First-principles data

Calculations on BeAg2F4 (space group I-42m) with DFT (r2SCAN) yield a lattice constant a of 5.886 Å, a lattice constant c of 5.550 Å, a density of 5.194 g/cm³ and a mean distance to the nearest neighbour of 1.799 Å.
Calculations on Sc2FeZn4Ge2 (space group I4/mmm) (spins alternating (001) planes) with DFT (r2SCAN) yield a lattice constant a of 3.905 Å, a lattice constant c of 19.95 Å, a density of 6.031 g/cm³ and a mean distance to the nearest neighbour of 2.599 Å.
Calculations on monoclinic K2AlGaSe4 (space group C2) (C2 order with 100% unlike pairs) with hybrid DFT (HSE06) yield a lattice constant a of 8.462 Å, a lattice constant b of 11.03 Å, a lattice constant c of 6.208 Å, a density of 3.274 g/cm³ and a mean distance to the nearest neighbour of 2.639 Å.
With DFT (PBEsol), we obtain for ScInAl2N4 (space group P3m1) (-2% uniaxial strain along [0001]) a lattice constant a of 3.328 Å, a lattice constant c of 10.44 Å, a density of 4.474 g/cm³, a mean distance to the nearest neighbour of 1.942 Å, a shortest distance from In to its first shell of neighbours of 2.078 Å and a longest distance from In to its first shell of neighbours of 2.188 Å.
With DFT (r2SCAN), we obtain for rhombohedral Mo3Si4C7 (space group R3m) a lattice constant a of 3.104 Å, a lattice constant c of 57.21 Å, a density of 5.053 g/cm³, a mean distance to the nearest neighbour of 1.916 Å, a shortest distance from C to its first shell of neighbours of 1.866 Å and a longest distance from C to its first shell of neighbours of 2.110 Å.
Calculations on rhombohedral NBT (space group R3) (+2.4% biaxial strain in the (0001) plane) with DFT (r2SCAN) yield a lattice constant a of 5.596 Å, a lattice constant c of 13.46 Å, a density of 5.784 g/cm³, a mean distance to the nearest neighbour of 1.988 Å, a shortest distance from Bi to its first shell of neighbours of 2.289 Å and a longest distance from Bi to its first shell of neighbours of 2.517 Å. Experiment gives unstrained Na0.5Bi0.5TiO3 (alloy, rhombohedral perovskite, R3c) a density of 6.01 g/cm³ (ceramic, X-ray density, powder XRD Rietveld).
Calculations on C2Br3N (space group Cmc21) (at 3 GPa) with HSE06+D3 yield a lattice constant a of 7.000 Å, a lattice constant b of 7.108 Å, a lattice constant c of 9.954 Å, a density of 3.725 g/cm³ and a mean distance to the nearest neighbour of 1.588 Å.
Calculations on orthorhombic ordered GeSe0.5Te0.5 (space group Pmn21) (-1.2% biaxial strain in the (010) plane) with r2SCAN+rVV10 yield a lattice constant a of 3.928 Å, a lattice constant b of 11.48 Å, a lattice constant c of 4.567 Å, a density of 5.675 g/cm³, a mean distance to the nearest neighbour of 2.633 Å and a shortest distance from Ge to its first shell of neighbours of 2.542 Å.
Calculations on orthorhombic V6MnCo (space group Cmmm) (at 2.5 GPa) with DFT (r2SCAN) yield a lattice constant a of 5.785 Å, a lattice constant b of 17.35 Å, a lattice constant c of 5.785 Å, a density of 7.199 g/cm³, a mean distance to the nearest neighbour of 2.495 Å and a shortest distance from V to its first shell of neighbours of 2.484 Å.
Calculations on tetragonal WIr2Co (space group I4/mmm) (spins parallel) with DFT (PBEsol) yield a lattice constant a of 3.812 Å, a lattice constant c of 7.464 Å, a density of 19.20 g/cm³ and a mean distance to the nearest neighbour of 2.667 Å.
With r2SCAN+D3(BJ), we obtain for orthorhombic C6H2Br2N2O (space group P212121) (at 3 GPa) a lattice constant a of 3.753 Å, a lattice constant b of 6.317 Å, a lattice constant c of 26.40 Å, a density of 2.949 g/cm³, a mean distance to the nearest neighbour of 1.338 Å and a shortest distance from N to its first shell of neighbours of 1.315 Å. In experiments on C6H2Br2N2O (P212121), a = 4.098, b = 6.553, c = 26.857 Å (200 K, diffraction, on the paper's own axes).
Calculations on CoPd3Pt3 (space group R3m) (spins ferromagnetic) with DFT (PBEsol) yield a lattice constant a of 2.723 Å, a lattice constant c of 46.65 Å, a density of 16.02 g/cm³ and a mean distance to the nearest neighbour of 2.664 Å.
Calculations on monoclinic Ti6C3N2 (space group C2/m) (-3% biaxial strain in the (010) plane) with DFT (r2SCAN) yield a lattice constant a of 5.124 Å, a lattice constant b of 9.271 Å, a lattice constant c of 5.088 Å, a density of 5.124 g/cm³, a mean distance to the nearest neighbour of 2.041 Å and a shortest distance from C to its first shell of neighbours of 2.001 Å.
With hybrid DFT (HSE06), we obtain for Cs3NaTe4 (space group Immm) a lattice constant a of 5.868 Å, a lattice constant b of 6.597 Å, a lattice constant c of 20.60 Å, a density of 3.883 g/cm³, a mean distance to the nearest neighbour of 3.259 Å and a shortest distance from Cs to its first shell of neighbours of 3.894 Å.
Calculations on Mg2SnO4 (space group C2/m) (+1.5% uniaxial strain along [100]) with DFT (r2SCAN) yield a lattice constant a of 10.97 Å, a lattice constant b of 3.164 Å, a lattice constant c of 5.121 Å, a density of 4.771 g/cm³, a mean distance to the nearest neighbour of 1.972 Å and a shortest distance from O to its first shell of neighbours of 1.958 Å. Measurements on unstrained Mg2SnO4 (Fd-3m) find a density of 4.74 g/cm³.
With DFT (r2SCAN), we obtain for rhombohedral In6AlP5Sb2 (space group R3m) (+2.4% biaxial strain in the (0001) plane) a lattice constant a of 4.356 Å, a lattice constant c of 72.65 Å, a density of 4.650 g/cm³, a mean distance to the nearest neighbour of 2.589 Å, a shortest distance from Sb to its first shell of neighbours of 2.656 Å and a longest distance from Sb to its first shell of neighbours of 2.828 Å.
Calculations on monoclinic C32H16O6 (space group P21/c) (at 3 GPa) with r2SCAN+D3(BJ) yield a lattice constant a of 7.078 Å, a lattice constant b of 6.734 Å, a lattice constant c of 20.19 Å, a density of 1.761 g/cm³, a mean distance to the nearest neighbour of 1.177 Å and a shortest distance from C to its first shell of neighbours of 1.076 Å.
Calculations on SnPt4S7Se3 (space group P3m1) with r2SCAN+D3(BJ) yield a lattice constant a of 3.621 Å, a lattice constant c of 26.55 Å, a density of 7.492 g/cm³, a mean distance to the nearest neighbour of 2.454 Å, a shortest distance from Se to its first shell of neighbours of 2.481 Å and a longest distance from Se to its first shell of neighbours of 2.651 Å.
Calculations on monoclinic Cu4CoSn2S7 (space group C2) with hybrid DFT (HSE06) (remark: not the ground state) yield a lattice constant a of 12.16 Å, a lattice constant b of 5.445 Å, a lattice constant c of 8.601 Å, a density of 4.564 g/cm³, a mean distance to the nearest neighbour of 2.331 Å and a β of the conventional cell of 98.04 °.
Calculations on orthorhombic InGaO3 (space group Cmc21) (-1% biaxial strain in the (010) plane) with HSE06+D3 yield a lattice constant a of 3.216 Å, a lattice constant b of 15.33 Å, a lattice constant c of 5.106 Å, a density of 6.138 g/cm³, a mean distance to the nearest neighbour of 1.901 Å and a shortest distance from In to its first shell of neighbours of 2.102 Å.
With DFT (r2SCAN), we obtain for tetragonal CsRbCu2F6 (space group I422) (at 2 GPa) (remark: doubtful) a lattice constant a of 6.085 Å, a lattice constant c of 7.852 Å, a mean distance to the nearest neighbour of 2.095 Å, a shortest distance from Cu to its first shell of neighbours of 1.862 Å and a longest distance from Cu to its first shell of neighbours of 1.963 Å.
With DFT (r2SCAN), we obtain for orthorhombic BaCu3O4 (space group Cmmm) (-1.5% uniaxial strain along [100]) a lattice constant a of 5.435 Å. Experiment gives BaCu3O4 (Cmmm) a = 5.54, b = 10.97, c = 3.94 Å (diffraction, on the paper's own axes).
With DFT (PBEsol), we obtain for Fe4Co4PtNi (space group Amm2) (at 5 GPa) a lattice constant a of 3.500 Å, a lattice constant b of 3.547 Å, a lattice constant c of 17.68 Å, a density of 10.79 g/cm³, a mean distance to the nearest neighbour of 2.457 Å and a shortest distance from Fe to its first shell of neighbours of 2.432 Å.
With DFT (r2SCAN), we obtain for cubic Sr3MgO (space group Pm-3m) a lattice constant a of 5.311 Å, a density of 3.360 g/cm³ and a mean distance to the nearest neighbour of 2.876 Å.
With DFT (r2SCAN), we obtain for Pb2SiGe2 (space group Cm) (+2% uniaxial strain along [100]) a lattice constant a of 23.12 Å, a lattice constant b of 4.221 Å, a lattice constant c of 6.176 Å, a density of 6.726 g/cm³, a mean distance to the nearest neighbour of 2.552 Å and a shortest distance from Ge to its first shell of neighbours of 2.420 Å.
With DFT (r2SCAN), we obtain for monoclinic Ba2Ir3O8 (space group C2/m) (+2.4% biaxial strain in the (001) plane) a lattice constant a of 12.22 Å, a lattice constant b of 6.627 Å, a lattice constant c of 5.376 Å, a density of 8.041 g/cm³, a mean distance to the nearest neighbour of 2.100 Å and a shortest distance from Ir to its first shell of neighbours of 1.997 Å.
Calculations on corundum-type gallia with DFT (PBEsol) yield a lattice constant a of 5.006 Å, a lattice constant c of 13.46 Å, a density of 6.394 g/cm³ and a mean distance to the nearest neighbour of 1.932 Å. Experimentally, it has a = 4.982, c = 13.439 Å (corundum) and a density of 6.4762 g/cm³ (α (corundum type), 297 K, X-ray density).
With DFT (r2SCAN), we obtain for monoclinic La4IrRh3Au2 (space group Cm) (+1.5% uniaxial strain along [100]) a lattice constant a of 8.127 Å, a lattice constant b of 7.834 Å, a lattice constant c of 7.610 Å, a density of 10.32 g/cm³, a mean distance to the nearest neighbour of 2.788 Å and a shortest distance from La to its first shell of neighbours of 2.891 Å.
With DFT (r2SCAN), we obtain for monoclinic CaTiP2O8 (space group C2/m) (+1.2% biaxial strain in the (100) plane) a lattice constant a of 7.923 Å, a lattice constant b of 5.293 Å, a lattice constant c of 7.090 Å, a density of 3.105 g/cm³, a mean distance to the nearest neighbour of 1.628 Å and a shortest distance from P to its first shell of neighbours of 1.499 Å.
Calculations on orthorhombic ordered Si2.5Ge0.5C2 (space group Imm2) (-2% uniaxial strain along [100]) with DFT (r2SCAN) yield a lattice constant a of 3.095 Å, a lattice constant b of 16.52 Å, a lattice constant c of 4.608 Å, a density of 3.680 g/cm³, a mean distance to the nearest neighbour of 1.940 Å and a shortest distance from C to its first shell of neighbours of 1.887 Å.
Calculations on rhombohedral YSc2In2N5 (space group R3m) (+0.75% uniaxial strain along [0001]) with DFT (r2SCAN) yield a lattice constant a of 3.305 Å, a lattice constant c of 40.04 Å, a density of 6.291 g/cm³, a mean distance to the nearest neighbour of 2.308 Å, a shortest distance from Sc to its first shell of neighbours of 2.271 Å and a longest distance from Sc to its first shell of neighbours of 2.316 Å.
Calculations on CaTaNO2 (space group P4mm) with hybrid DFT (HSE06) yield a lattice constant a of 3.841 Å, a lattice constant c of 4.533 Å, a density of 6.632 g/cm³ and a mean distance to the nearest neighbour of 2.016 Å.